| crystal | space group | system | functional | volume [Å³ per atom] | experiment |
|---|---|---|---|---|---|
| AuRuBa₄ | C2/m | - | MACE-MPA-0 (machine-learned potential) | 46 | - |
| PbCo₂Mn | Fm-3m | uniaxial strain ∥ [001]: +0.75% | MS-B86bl | 14 | - |
| ordered GaTa₀.₂₅Nb₀.₇₅O₄ | C2 | - | r2SCAN meta-GGA | 11 | - |
| wurtzite SiGe | P63mc | - | DFT-LDA | 21 | - |
| Pt₂Au₄Ca | I4/mmm | - | r2SCAN meta-GGA | 19 | - |
| BiMg₅Ga₂ | I4/mmm | +1.6% biaxial strain parallel to (001) | DFT (PBEsol) | 22 | - |
| Al₄InBAs₆ | P3m1 | - | PET-MAD-S 1.6 (machine-learned potential) | 22 | - |
| Hg₂Sr₃P₄ | C2/m | +3% biaxial strain parallel to (010) | DFT (PBEsol) | 25 | - |
| Ge₂Bi₂Te₅ | P1 | - | PET-OMat-S (machine-learned potential) | 34 | - |
| KHgF3 | Pm-3m | - | SevenNet-l3i5 (machine-learned potential) | 19 | KHgF3 (Cmmm): volume = 17.15 Å³/atom (diffraction) |
| NiSeTe | P2₁3 | - | PET-OMat-S (machine-learned potential) | 20 | - |
| Ru₆AgPt | P2/m | - | DFT (PBEsol) | 14 | - |